Relaxed structures from a DFT study of interstitial Fe in Ta3N5 (Cmcm)

They can include metastable forms and reference structures, such as a clean host or a free molecule. Learned potentials proposed many of the starting structures, and made any amorphous part.

A periodic cell (FeN50Ta30, net moment 2 μB), relaxed in HSE06 with forces of up to 0.11 eV/Å left:
81
Lattice="0 -10.2616 0 0 0 10.2984 -9.6807 -5.1308 0" pbc="T T T"
Ta -3.858 -11.653 0.6
Ta -7.748 -11.647 0.607
Ta -5.808 -6.536 0.6
Ta -1.927 -6.493 0.62
Ta -0.008 -1.356 0.609
N -9.669 -12.238 0.757
N -5.806 -12.241 0.755
N -7.775 -7.08 0.763
N -3.853 -7.076 0.756
N -1.948 -1.979 0.764
Fe -5.811 -9.357 1.13
N -7.821 -9.794 1.244
N -3.817 -9.798 1.236
N -0.013 -9.766 1.217
N -5.813 -4.657 1.221
N -1.933 -4.638 1.217
N -5.816 -7.701 2.526
N -7.737 -12.691 2.575
Ta -7.784 -8.225 2.592
Ta -3.853 -8.226 2.588
Ta -0.003 -8.239 2.568
N -1.904 -7.528 2.574
Ta -5.819 -3.139 2.569
Ta -1.951 -3.109 2.574
N -3.886 -2.43 2.578
N -0.042 -2.391 2.585
N -7.75 -9.772 3.941
N -3.86 -9.772 3.937
N -0.002 -9.769 3.932
N -5.81 -4.665 3.934
N -1.928 -4.639 3.932
N -5.813 -12.256 4.393
N -9.675 -12.23 4.39
N -7.749 -7.091 4.385
N -3.873 -7.09 4.377
N -1.951 -1.97 4.394
Ta -7.745 -11.629 4.537
Ta -3.875 -11.63 4.531
Ta -1.926 -6.487 4.536
Ta -0.012 -1.358 4.528
Ta -5.809 -6.496 4.579
Ta -7.745 -8.89 5.762
Ta -3.869 -8.891 5.759
Ta -0.004 -8.881 5.763
Ta -5.809 -3.738 5.761
Ta -1.933 -3.748 5.763
N -7.741 -13.409 5.914
N -9.676 -8.274 5.913
N -5.804 -8.287 5.924
N -1.934 -8.273 5.916
N -3.872 -3.149 5.909
N -7.734 -10.738 6.37
N -3.886 -10.738 6.365
N -5.807 -5.623 6.367
N -1.931 -5.599 6.366
N -0.014 -0.468 6.366
N -5.804 -12.969 7.714
N -9.669 -12.945 7.719
Ta -7.727 -12.271 7.722
Ta -3.862 -12.273 7.716
N -7.746 -7.815 7.73
N -3.862 -7.815 7.732
Ta -5.798 -7.14 7.741
Ta -1.911 -7.129 7.728
N -1.939 -2.683 7.712
Ta -0.001 -1.999 7.72
N -7.746 -10.739 9.075
N -3.863 -10.741 9.066
N -5.809 -5.623 9.07
N -1.915 -5.601 9.075
N -0.007 -0.468 9.074
N -7.734 -13.413 9.531
N -1.909 -8.263 9.536
N -3.876 -3.152 9.527
N -0.026 -3.13 9.528
Ta -7.773 -8.877 9.644
Ta -3.851 -8.882 9.635
N -5.807 -8.334 9.571
Ta 0 -8.881 9.68
Ta -5.811 -3.769 9.691
Ta -1.939 -3.756 9.685

A periodic cell (FeN50Ta30, charge -1, net moment 1 μB), relaxed in HSE06 with forces of up to 0.13 eV/Å left:
81
Lattice="0 -10.2616 0 0 0 10.2984 -9.6807 -5.1308 0" pbc="T T T"
Ta -7.71 -11.629 0.608
Ta -3.896 -11.631 0.584
Ta -5.808 -6.541 0.594
Ta -1.913 -6.488 0.616
Ta -0.021 -1.349 0.611
N -5.806 -12.3 0.749
N -9.658 -12.234 0.751
N -7.782 -7.077 0.761
N -3.846 -7.066 0.755
N -1.958 -1.975 0.763
N -3.784 -9.781 1.243
N -0.013 -9.762 1.22
Fe -5.797 -9.331 1.152
N -5.81 -4.679 1.23
N -1.919 -4.634 1.219
N -7.824 -9.786 1.255
N -5.816 -7.721 2.528
Ta -9.679 -13.357 2.562
N -7.73 -12.688 2.575
Ta -7.789 -8.222 2.584
Ta -3.845 -8.224 2.58
N -1.889 -7.512 2.575
Ta -5.818 -3.147 2.567
Ta -1.955 -3.094 2.563
N -3.891 -2.422 2.578
N -0.05 -2.371 2.588
N -7.761 -9.775 3.942
N -3.863 -9.772 3.937
N -0.007 -9.765 3.93
N -5.814 -4.673 3.931
N -1.942 -4.636 3.927
N -5.813 -12.258 4.399
N -9.673 -12.225 4.392
N -7.749 -7.088 4.387
N -3.872 -7.084 4.38
N -1.951 -1.966 4.396
Ta -7.742 -11.632 4.542
Ta -3.878 -11.631 4.529
Ta -1.928 -6.481 4.532
Ta -0.011 -1.355 4.528
Ta -5.809 -6.495 4.582
Ta -7.746 -8.888 5.757
Ta -3.869 -8.89 5.756
Ta -0.003 -8.881 5.76
Ta -5.81 -3.741 5.768
Ta -1.932 -3.75 5.761
N -7.743 -13.414 5.912
N -9.678 -8.272 5.912
N -5.805 -8.299 5.922
N -1.934 -8.272 5.914
N -3.871 -3.153 5.906
N -7.721 -10.736 6.369
N -3.885 -10.737 6.363
N -5.802 -5.63 6.369
N -1.914 -5.6 6.369
N -0.01 -0.466 6.37
N -9.673 -12.952 7.717
N -5.805 -12.99 7.699
Ta -7.725 -12.271 7.729
Ta -3.864 -12.274 7.72
N -7.751 -7.821 7.733
N -3.863 -7.816 7.735
Ta -5.798 -7.149 7.746
Ta -1.909 -7.13 7.73
N -1.939 -2.695 7.709
Ta -0.003 -2 7.725
N -7.779 -10.748 9.063
N -3.859 -10.743 9.051
N -5.812 -5.633 9.067
N -1.917 -5.596 9.075
N -0.024 -0.465 9.075
N -7.732 -13.421 9.528
N -1.91 -8.259 9.538
N -3.879 -3.157 9.521
N -0.025 -3.129 9.531
Ta -3.859 -8.885 9.647
N -5.81 -8.342 9.573
Ta -7.77 -8.886 9.655
Ta 0 -8.874 9.685
Ta -5.812 -3.778 9.703
Ta -1.942 -3.747 9.689

A periodic cell (FeN50Ta30, charge -2), relaxed in HSE06:
81
Lattice="0 -10.2616 0 0 0 10.2984 -9.6807 -5.1308 0" pbc="T T T"
Ta -7.667 -11.608 0.619
Ta -3.94 -11.607 0.601
Ta -5.807 -6.58 0.576
Ta -1.903 -6.484 0.605
Ta -0.035 -1.346 0.607
N -5.801 -12.355 0.741
N -9.635 -12.216 0.768
N -7.806 -7.037 0.754
N -3.822 -7.025 0.756
N -1.986 -1.964 0.773
Fe -5.803 -9.173 1.049
N -3.812 -9.776 1.249
N -0.028 -9.751 1.22
N -5.833 -4.691 1.243
N -1.906 -4.624 1.22
N -7.809 -9.78 1.254
N -5.813 -7.749 2.495
Ta -9.677 -13.346 2.555
N -7.717 -12.685 2.581
Ta -3.877 -8.251 2.568
Ta -7.76 -8.245 2.559
N -1.896 -7.521 2.576
Ta -5.819 -3.164 2.572
Ta -1.959 -3.088 2.556
N -3.901 -2.421 2.59
N -0.05 -2.378 2.583
N -9.672 -14.899 3.927
N -5.803 -4.68 3.94
N -1.949 -4.64 3.926
N -7.788 -9.779 3.951
N -3.826 -9.779 3.952
N -5.814 -12.265 4.41
N -9.671 -12.228 4.39
N -7.744 -7.098 4.385
N -3.878 -7.092 4.385
N -1.949 -1.969 4.395
Ta -7.739 -11.63 4.547
Ta -3.877 -11.636 4.537
Ta -1.934 -6.492 4.515
Ta -0.002 -1.363 4.512
Ta -5.808 -6.499 4.588
Ta -7.747 -8.89 5.756
Ta -3.872 -8.896 5.761
Ta -0.006 -8.887 5.759
Ta -1.933 -3.753 5.76
Ta -5.81 -3.748 5.781
N -7.745 -13.421 5.915
N -5.805 -8.31 5.931
N -1.932 -8.275 5.915
N -3.87 -3.159 5.908
N 0 -3.142 5.912
N -7.712 -10.74 6.375
N -3.907 -10.741 6.372
N -5.815 -5.641 6.368
N -1.917 -5.603 6.361
N -0.016 -0.471 6.364
N -5.803 -12.983 7.698
N -9.669 -12.947 7.713
Ta -7.724 -12.278 7.736
Ta -3.865 -12.276 7.735
N -7.763 -7.813 7.73
N -3.851 -7.81 7.732
Ta -1.909 -7.129 7.731
N -1.942 -2.694 7.709
Ta -0.005 -1.997 7.729
Ta -5.795 -7.164 7.777
N -5.783 -5.633 9.039
N -7.795 -10.751 9.063
N -3.82 -10.746 9.054
N -1.91 -5.586 9.068
N -0.033 -0.453 9.07
N -7.727 -13.433 9.52
N -1.896 -8.24 9.546
N -3.884 -3.164 9.521
N -0.039 -3.109 9.54
N -5.81 -8.382 9.577
Ta -9.675 -13.995 9.693
Ta -7.761 -8.887 9.658
Ta -3.865 -8.883 9.665
Ta -5.813 -3.8 9.722
Ta -1.945 -3.737 9.695

A periodic cell (FeN50Ta30, charge -2), relaxed in HSE06:
81
Lattice="0 -10.2616 0 0 0 10.2984 -9.6807 -5.1308 0" pbc="T T T"
Ta -7.71 -11.637 0.611
Ta -3.891 -11.632 0.587
Ta -5.801 -6.53 0.594
Ta -1.912 -6.484 0.607
Ta -0.013 -1.342 0.607
N -5.797 -12.291 0.765
N -9.663 -12.227 0.76
N -7.777 -7.075 0.763
N -3.851 -7.062 0.758
N -1.948 -1.971 0.772
Fe -5.796 -9.343 1.142
N -7.815 -9.788 1.249
N -3.782 -9.78 1.241
N -0.014 -9.757 1.22
N -5.826 -4.674 1.225
N -1.923 -4.634 1.219
N -5.815 -7.715 2.523
N -7.729 -12.692 2.576
Ta -7.783 -8.222 2.583
Ta -3.85 -8.223 2.582
Ta -0.004 -8.225 2.565
N -1.898 -7.517 2.58
Ta -5.819 -3.144 2.57
Ta -1.951 -3.095 2.566
N -3.881 -2.427 2.586
N -0.041 -2.373 2.587
N -7.761 -9.776 3.941
N -3.877 -9.773 3.935
N -0.017 -9.763 3.928
N -5.814 -4.673 3.931
N -1.941 -4.638 3.93
N -5.807 -12.253 4.393
N -9.672 -12.221 4.391
N -7.747 -7.088 4.385
N -3.878 -7.086 4.383
N -1.942 -1.962 4.393
Ta -7.742 -11.636 4.542
Ta -3.875 -11.634 4.531
Ta -1.924 -6.485 4.525
Ta -0.007 -1.354 4.526
Ta -5.805 -6.492 4.585
Ta -7.75 -8.894 5.757
Ta -3.873 -8.893 5.756
Ta -0.001 -8.875 5.765
Ta -5.811 -3.735 5.778
Ta -1.939 -3.749 5.77
N -7.747 -13.414 5.894
N -9.674 -8.27 5.901
N -5.812 -8.301 5.921
N -1.944 -8.274 5.906
N -3.866 -3.15 5.886
N -7.715 -10.744 6.37
N -3.876 -10.741 6.367
N -5.798 -5.626 6.371
N -1.915 -5.603 6.369
N 0 -0.466 6.37
N -5.802 -13.003 7.702
Ta -7.724 -12.285 7.728
Ta -3.871 -12.275 7.724
N -7.756 -7.827 7.735
N -3.872 -7.827 7.73
N -0.001 -7.834 7.711
Ta -1.909 -7.143 7.723
N -1.934 -2.703 7.712
Ta -0.013 -1.999 7.722
Ta -5.802 -7.155 7.751
N -7.781 -10.754 9.061
N -3.86 -10.744 9.051
N -5.793 -5.627 9.065
N -1.924 -5.599 9.071
N -0.014 -0.46 9.073
N -7.735 -13.414 9.548
N -1.917 -8.255 9.539
N -3.871 -3.148 9.548
N -0.024 -3.126 9.543
Ta -7.779 -8.889 9.646
N -5.817 -8.338 9.57
Ta -9.678 -13.992 9.68
Ta -3.858 -8.878 9.651
Ta -5.816 -3.764 9.691
Ta -1.951 -3.747 9.683

A periodic cell (FeN50Ta30, charge +3, net moment 1 μB), relaxed in HSE06:
81
Lattice="0 -10.2616 0 0 0 10.2984 -9.6807 -5.1308 0" pbc="T T T"
Fe -5.808 -10.26 0.003
Ta -9.651 -6.486 0.629
Ta -1.959 -6.491 0.633
N -5.809 -12.129 0.748
Ta -7.816 -11.736 0.727
Ta -3.793 -11.736 0.715
N -7.739 -7.158 0.721
N -3.882 -7.155 0.718
Ta -5.804 -6.485 0.663
N -0.045 -7.09 0.784
N -1.89 -1.959 0.789
N -9.662 -14.907 1.217
N -7.464 -9.807 1.164
N -4.164 -9.807 1.163
N -5.806 -4.619 1.205
N -1.968 -4.647 1.217
N -7.757 -12.721 2.568
Ta -7.727 -8.284 2.581
Ta -3.912 -8.287 2.573
Ta -0.057 -8.279 2.601
N -9.648 -7.607 2.574
N -1.979 -7.616 2.566
N -5.813 -7.52 2.567
Ta -5.816 -3.139 2.621
Ta -1.901 -3.146 2.604
N -3.866 -2.455 2.568
N -9.678 -14.917 3.942
N -7.769 -9.792 3.927
N -3.844 -9.791 3.926
N -1.931 -4.656 3.942
N -5.804 -4.645 3.933
N -5.812 -12.237 4.385
N -7.737 -7.127 4.376
N -3.883 -7.127 4.378
N -0.011 -7.112 4.375
N -1.932 -1.984 4.378
Ta -9.673 -6.51 4.536
Ta -5.807 -6.51 4.536
Ta -1.946 -6.508 4.541
Ta -7.759 -11.64 4.558
Ta -3.863 -11.64 4.555
Ta -7.752 -8.881 5.749
Ta -3.856 -8.88 5.746
Ta -9.669 -14.013 5.764
Ta -5.808 -3.749 5.768
Ta -1.942 -3.749 5.768
N -7.732 -13.394 5.927
N -5.803 -8.284 5.919
N -1.923 -8.278 5.93
N -3.877 -3.132 5.928
N -0.002 -3.145 5.926
N -7.772 -10.729 6.378
N -3.845 -10.729 6.378
N -5.811 -5.614 6.371
N -1.937 -5.604 6.363
N -0.003 -0.472 6.363
N -5.802 -13 7.737
N -9.636 -12.905 7.739
Ta -7.703 -12.234 7.73
Ta -3.888 -12.237 7.723
N -7.749 -7.803 7.737
N -3.858 -7.799 7.736
Ta -5.799 -7.119 7.684
Ta -1.877 -7.111 7.704
N -1.966 -2.652 7.731
Ta -0.033 -1.982 7.7
N -7.45 -10.713 9.141
N -4.153 -10.713 9.141
N -9.648 -5.612 9.088
N -5.809 -5.64 9.099
N -1.953 -5.613 9.088
N -1.889 -8.3 9.521
N -0.044 -3.169 9.516
N -7.733 -13.365 9.586
Ta -7.822 -8.784 9.589
Ta -3.8 -8.785 9.577
N -5.806 -8.39 9.557
Ta -5.811 -3.774 9.641
N -3.876 -3.1 9.584
Ta -9.656 -14.03 9.671
Ta -1.964 -3.773 9.676

A periodic cell (FeN50Ta30, charge +4, net moment 4 μB), relaxed in DD-RSH-CAM with forces of up to 0.12 eV/Å left:
81
Lattice="0 -10.2616 0 0 0 10.2984 -9.6807 -5.1308 0" pbc="T T T"
Ta -7.748 -11.618 0.634
Ta -0.029 -1.357 0.642
N -5.777 -12.283 0.728
N -3.897 -6.998 0.654
N -2.012 -2.018 0.722
N -9.666 -12.243 0.772
Ta -3.89 -11.52 0.757
N -7.801 -7.113 0.768
Ta -5.916 -6.519 0.751
Ta -1.864 -6.522 0.756
N -7.727 -9.783 1.234
N -0.064 -9.781 1.234
N -3.885 -9.687 1.231
N -5.975 -4.657 1.247
N -1.825 -4.656 1.248
Ta -9.675 -13.4 2.601
N -7.756 -12.706 2.577
Ta -7.808 -8.27 2.599
Ta -3.904 -8.189 2.59
N -5.831 -7.537 2.556
N -1.962 -7.532 2.557
Ta -5.85 -3.145 2.608
Ta -1.955 -3.146 2.608
N -3.896 -2.41 2.606
N -0.039 -2.446 2.573
N -7.768 -9.78 3.941
N -3.895 -9.763 3.909
N -0.008 -9.78 3.938
N -5.786 -4.642 3.959
N -1.991 -4.642 3.961
N -5.837 -12.246 4.397
N -7.755 -7.112 4.384
N -3.897 -7.101 4.383
N -0.039 -7.116 4.39
N -1.953 -1.983 4.395
Ta -3.892 -11.686 4.525
Ta -7.772 -11.633 4.54
Ta -0.016 -1.369 4.543
Ta -5.843 -6.47 4.567
Ta -1.948 -6.473 4.568
Ta -3.892 -8.904 5.636
Ta -9.674 -14.026 5.768
Ta -7.788 -8.898 5.767
Ta -5.846 -3.731 5.79
Ta -1.936 -3.734 5.788
N -7.757 -13.402 5.915
N -3.888 -3.107 5.913
N -0.022 -3.141 5.919
N -5.794 -8.296 5.979
N -1.988 -8.293 5.977
N -7.786 -10.735 6.366
N -3.886 -10.711 6.375
N -5.904 -5.598 6.388
N -1.889 -5.597 6.389
N -0.008 -0.474 6.365
N -9.652 -12.975 7.711
Ta -7.739 -12.239 7.724
Ta -3.882 -12.203 7.661
N -7.808 -7.834 7.721
Ta -5.937 -7.169 7.676
Ta -1.835 -7.17 7.674
Ta -0.028 -1.976 7.727
N -5.818 -12.916 7.758
N -1.963 -2.644 7.766
N -3.89 -7.366 7.952
Fe -3.892 -5.599 9.019
N -7.767 -10.748 9.103
N -5.782 -5.606 9.103
N -2.007 -5.601 9.101
N -0.016 -0.486 9.105
N -3.898 -10.819 9.187
N -3.896 -3.657 9.386
N -7.798 -13.405 9.533
N -9.667 -8.282 9.538
N -5.834 -8.293 9.514
N -1.944 -8.28 9.513
Ta -7.746 -8.901 9.69
Ta -3.895 -8.871 9.665
Ta -0.042 -8.901 9.691
Ta -5.935 -3.683 9.741
Ta -1.857 -3.676 9.741

A periodic cell (FeN50Ta30, charge +3, net moment 5 μB), relaxed in DD-RSH-CAM with forces of up to 0.15 eV/Å left:
81
Lattice="0 -10.2616 0 0 0 10.2984 -9.6807 -5.1308 0" pbc="T T T"
Ta -7.75 -11.674 0.611
Ta -3.868 -11.662 0.609
Ta -5.781 -6.564 0.583
Ta -1.95 -6.532 0.616
Ta -0.035 -1.436 0.589
N -5.817 -12.293 0.761
N -0.009 -7.161 0.767
N -3.875 -7.129 0.775
N -1.951 -1.991 0.775
N -7.751 -7.019 0.908
N -7.748 -9.807 1.185
N -3.877 -9.812 1.209
N -1.953 -4.68 1.208
N -9.398 -14.954 1.274
N -6.108 -4.689 1.273
N -7.755 -12.672 2.575
Ta -7.766 -8.362 2.575
Ta -3.902 -8.3 2.575
Ta -0.04 -8.205 2.573
N -5.812 -7.626 2.577
N -1.951 -7.599 2.574
Fe -7.747 -5.292 2.579
Ta -1.949 -3.169 2.575
Ta -5.8 -3.074 2.574
N -3.88 -2.485 2.575
N -0.017 -2.504 2.577
N -9.386 -14.959 3.878
N -3.871 -9.813 3.944
N -6.122 -4.695 3.876
N -1.942 -4.681 3.946
N -7.739 -9.811 3.971
N -7.753 -7.036 4.26
N -5.817 -12.298 4.391
N -0.01 -7.167 4.383
N -3.875 -7.129 4.375
N -1.953 -1.994 4.377
Ta -7.752 -11.677 4.544
Ta -3.869 -11.663 4.543
Ta -1.953 -6.534 4.54
Ta -5.785 -6.568 4.568
Ta -0.036 -1.439 4.562
Ta -9.675 -14.034 5.785
Ta -7.75 -8.941 5.793
Ta -3.87 -8.933 5.772
Ta -5.826 -3.767 5.786
Ta -1.947 -3.801 5.774
N -7.749 -13.404 5.929
N -9.667 -8.275 5.89
N -5.824 -8.273 5.892
N -1.933 -8.321 5.906
N -3.88 -3.195 5.908
N -7.76 -10.756 6.389
N -3.902 -10.778 6.374
N -5.73 -5.624 6.351
N -1.923 -5.646 6.374
N -0.087 -0.496 6.351
N -9.679 -13.033 7.726
N -5.813 -13.031 7.724
Ta -7.74 -12.303 7.725
N -3.879 -7.861 7.726
N -7.743 -7.82 7.728
Ta -1.943 -7.173 7.725
Ta -5.789 -7.139 7.724
N -1.927 -2.725 7.727
Ta -3.851 -2.046 7.726
Ta -0.001 -2.009 7.726
N -7.751 -10.754 9.063
N -3.896 -10.777 9.074
N -5.733 -5.623 9.095
N -1.916 -5.645 9.075
N -0.075 -0.494 9.097
N -7.749 -13.403 9.526
N -1.935 -8.321 9.549
N -3.88 -3.192 9.546
N -9.667 -8.273 9.564
N -5.827 -8.27 9.563
Ta -9.679 -14.032 9.663
Ta -7.75 -8.94 9.651
Ta -3.872 -8.931 9.677
Ta -5.827 -3.768 9.662
Ta -1.949 -3.8 9.674

A periodic cell (FeN50Ta30, charge +2, net moment 4 μB), relaxed in DD-RSH-CAM with forces of up to 0.15 eV/Å left:
81
Lattice="0 -10.2616 0 0 0 10.2984 -9.6807 -5.1308 0" pbc="T T T"
Ta -7.749 -11.661 0.616
Ta -3.876 -11.665 0.616
Ta -5.787 -6.561 0.579
Ta -1.944 -6.536 0.619
Ta -0.031 -1.43 0.587
N -5.82 -12.287 0.758
N -0.007 -7.157 0.763
N -7.752 -7.074 0.825
N -3.873 -7.134 0.772
N -1.954 -1.997 0.773
N -7.75 -9.8 1.197
N -3.882 -9.812 1.213
N -1.952 -4.681 1.212
N -9.466 -14.956 1.259
N -6.035 -4.694 1.256
N -7.757 -12.61 2.576
Ta -7.769 -8.319 2.573
Ta -3.899 -8.287 2.573
Ta -0.013 -8.226 2.574
N -5.82 -7.598 2.575
N -1.942 -7.604 2.573
Fe -7.735 -5.351 2.596
Ta -1.957 -3.16 2.574
Ta -5.834 -3.096 2.575
N -3.893 -2.487 2.575
N -0.015 -2.482 2.574
N -9.455 -14.957 3.895
N -3.877 -9.811 3.939
N -6.034 -4.694 3.898
N -1.94 -4.681 3.943
N -7.746 -9.799 3.958
N -7.751 -7.067 4.319
N -5.821 -12.287 4.392
N -0.008 -7.16 4.386
N -3.872 -7.133 4.374
N -1.956 -1.997 4.375
Ta -7.752 -11.66 4.537
Ta -3.878 -11.663 4.537
Ta -1.946 -6.537 4.535
Ta -5.785 -6.561 4.578
Ta -0.036 -1.432 4.571
Ta -9.674 -14.037 5.777
Ta -7.749 -8.929 5.783
Ta -3.865 -8.934 5.771
Ta -5.824 -3.773 5.778
Ta -1.95 -3.799 5.772
N -7.747 -13.411 5.929
N -9.677 -8.285 5.901
N -5.813 -8.285 5.905
N -1.93 -8.319 5.906
N -3.882 -3.191 5.908
N -3.894 -10.778 6.372
N -7.755 -10.75 6.385
N -5.739 -5.627 6.366
N -1.928 -5.645 6.371
N -0.083 -0.497 6.361
N -9.678 -13.02 7.726
N -5.812 -13.015 7.725
Ta -7.737 -12.299 7.727
N -3.868 -7.864 7.726
N -7.744 -7.812 7.727
Ta -5.787 -7.151 7.728
Ta -1.935 -7.172 7.725
N -1.937 -2.731 7.726
Ta -3.857 -2.046 7.727
Ta -0.004 -2.021 7.728
N -7.751 -10.75 9.068
N -3.888 -10.778 9.078
N -5.743 -5.627 9.085
N -1.921 -5.647 9.076
N -0.071 -0.498 9.088
N -7.748 -13.413 9.523
N -5.814 -8.288 9.547
N -1.932 -8.32 9.548
N -3.883 -3.192 9.544
N 0 -3.157 9.548
Ta -9.677 -14.036 9.668
Ta -7.752 -8.926 9.665
Ta -3.868 -8.931 9.677
Ta -5.827 -3.773 9.672
Ta -1.953 -3.801 9.677

A periodic cell (FeN50Ta30, charge +1, net moment 3 μB), relaxed in DD-RSH-CAM with forces of up to 0.18 eV/Å left:
81
Lattice="0 -10.2616 0 0 0 10.2984 -9.6807 -5.1308 0" pbc="T T T"
Ta -7.747 -11.651 0.614
Ta -3.875 -11.669 0.623
Ta -5.789 -6.549 0.591
Ta -1.944 -6.536 0.624
Ta -0.019 -1.428 0.595
N -5.822 -12.278 0.749
N -0.005 -7.156 0.757
N -7.749 -7.073 0.825
N -3.869 -7.141 0.768
N -1.95 -2 0.769
N -7.751 -9.8 1.195
N -3.869 -9.816 1.214
N -6.001 -4.691 1.248
N -1.958 -4.683 1.211
N -9.505 -14.959 1.25
Ta -5.859 -13.347 2.574
N -7.769 -12.583 2.574
Ta -7.77 -8.299 2.573
Ta -3.893 -8.293 2.575
Ta 0 -8.224 2.575
N -5.804 -7.632 2.574
N -1.935 -7.585 2.574
Fe -7.753 -5.235 2.611
Ta -1.962 -3.161 2.574
N -3.893 -2.474 2.574
N -0.03 -2.512 2.574
N -9.507 -14.958 3.906
N -3.864 -9.815 3.939
N -5.99 -4.689 3.905
N -1.952 -4.682 3.942
N -7.747 -9.798 3.957
N -7.751 -7.059 4.315
N -5.826 -12.276 4.4
N -0.007 -7.155 4.392
N -3.868 -7.142 4.381
N -1.955 -2 4.379
Ta -7.752 -11.65 4.542
Ta -3.881 -11.667 4.532
Ta -1.947 -6.536 4.53
Ta -5.788 -6.548 4.569
Ta -0.027 -1.429 4.561
Ta -9.678 -14.041 5.782
Ta -7.747 -8.936 5.773
Ta -3.873 -8.929 5.769
Ta -5.815 -3.783 5.776
Ta -1.945 -3.801 5.769
N -7.746 -13.422 5.928
N -9.677 -8.298 5.905
N -5.816 -8.302 5.909
N -1.93 -8.322 5.908
N -3.878 -3.192 5.909
N -7.758 -10.752 6.391
N -3.895 -10.778 6.37
N -5.771 -5.632 6.375
N -1.924 -5.646 6.373
N -0.057 -0.504 6.362
N -9.68 -13.015 7.727
N -5.81 -13.009 7.726
Ta -7.735 -12.305 7.725
Ta -3.858 -12.303 7.727
N -3.867 -7.865 7.727
N -7.747 -7.825 7.726
Ta -9.678 -7.163 7.727
Ta -5.795 -7.165 7.726
Ta -1.934 -7.17 7.725
N -1.937 -2.729 7.726
N -7.751 -10.756 9.061
N -3.887 -10.779 9.079
N -5.763 -5.635 9.079
N -1.921 -5.647 9.075
N -0.05 -0.504 9.087
N -7.746 -13.421 9.522
N -9.679 -8.301 9.543
N -5.815 -8.303 9.543
N -1.93 -8.323 9.545
N -3.88 -3.192 9.543
Ta -9.68 -14.04 9.665
Ta -7.749 -8.933 9.671
Ta -3.875 -8.928 9.679
Ta -5.818 -3.783 9.672
Ta -1.948 -3.802 9.678

A periodic cell (FeN50Ta30, charge -1, net moment 1 μB), relaxed in DD-RSH-CAM with forces of up to 0.24 eV/Å left:
81
Lattice="0 -10.2616 0 0 0 10.2984 -9.6807 -5.1308 0" pbc="T T T"
Ta -7.78 -11.652 0.587
Ta -3.82 -11.661 0.572
Ta -9.676 -6.486 0.609
Ta -1.928 -6.491 0.618
Ta -5.806 -6.498 0.653
N -5.802 -12.081 0.806
N -7.76 -7.087 0.776
N -3.866 -7.08 0.771
N -0.015 -7.117 0.764
N -1.913 -1.991 0.774
N -7.845 -9.774 1.225
N -3.784 -9.778 1.221
N -0.027 -9.767 1.215
N -5.81 -4.617 1.198
N -1.942 -4.639 1.221
Fe -5.813 -9.78 1.328
N -5.813 -7.716 2.498
N -7.745 -12.704 2.558
Ta -7.805 -8.213 2.597
Ta -3.834 -8.212 2.577
Ta -0.007 -8.244 2.571
N -1.904 -7.516 2.585
Ta -5.821 -3.112 2.57
Ta -1.943 -3.111 2.583
N -3.872 -2.429 2.571
N -0.04 -2.39 2.598
N -7.736 -9.773 3.925
N -3.872 -9.772 3.926
N -0.005 -9.765 3.933
N -5.813 -4.662 3.931
N -1.917 -4.637 3.94
N -9.673 -12.219 4.389
N -5.812 -12.237 4.363
N -7.742 -7.085 4.378
N -3.879 -7.087 4.37
N -1.945 -1.956 4.393
Ta -7.746 -11.629 4.537
Ta -3.866 -11.632 4.522
Ta -1.917 -6.484 4.533
Ta -0.01 -1.347 4.532
Ta -5.8 -6.499 4.596
Ta -3.869 -8.882 5.743
Ta -5.816 -3.746 5.745
Ta -7.75 -8.881 5.752
Ta -0.005 -8.872 5.787
Ta -1.939 -3.746 5.788
N -7.738 -13.403 5.892
N -9.67 -8.271 5.895
N -5.809 -8.268 5.916
N -1.946 -8.27 5.899
N -3.878 -3.142 5.882
N -7.735 -10.736 6.358
N -3.89 -10.735 6.361
N -5.796 -5.615 6.381
N -1.944 -5.596 6.374
N -0.011 -0.464 6.374
N -9.675 -12.966 7.708
N -5.807 -12.972 7.719
Ta -7.738 -12.271 7.715
Ta -3.864 -12.268 7.695
N -7.743 -7.836 7.721
N -3.875 -7.837 7.728
Ta -1.922 -7.136 7.733
N -1.938 -2.685 7.704
Ta -0.01 -2.001 7.723
Ta -5.804 -7.159 7.755
N -7.787 -10.734 9.05
N -3.809 -10.732 9.05
N -9.657 -5.6 9.075
N -5.811 -5.619 9.077
N -1.92 -5.605 9.073
N -1.913 -8.258 9.541
N -3.876 -3.135 9.541
N -0.028 -3.126 9.534
N -7.736 -13.391 9.551
Ta -7.798 -8.869 9.601
Ta -3.832 -8.871 9.595
N -5.81 -8.335 9.647
Ta -5.807 -3.766 9.621
Ta 0.001 -8.873 9.677
Ta -1.943 -3.75 9.693
